TaNO in C2/m, (100) surface, 6.2 Å film by RPBE -> valence band maximum below the vacuum level 7.26 eV
MgSn2O3 in No. 11, (010) face, 4.0 Å film by LDA -> valence band maximum below the vacuum level 5.10 eV
BiP in No. 160, (11-20) face, 6.1 Å film by PBE+D3(BJ) -> valence band maximum below the vacuum level 4.41 eV
Si, (001) face, 4.1 Å film, hydrogen-capped by PBEsol -> valence band maximum below the vacuum level 5.58 eV
MgHgZnTe3 in P3m1, (11-20) surface, 6.7 Å film by PBEsol -> valence band maximum below the vacuum level 5.23 eV
alpha-TiNBr in Pmmn, sheet, 1 layer by RPBE -> valence band maximum below the vacuum level 5.98 eV
Sb2Se3 in No. 62, atomically thin sheet, 2 layers by PBE0@PBE -> valence band maximum below the vacuum level 5.59 eV; vs experiment: Sb2Se3 (orthorhombic, Pbnm setting, Pnma): ionisation energy = 5.13 eV ((100) face, XPS valence band edge and secondary electron cut-off)
Cu2WS4, atomically thin sheet by MS2 -> valence band maximum below the vacuum level 5.82 eV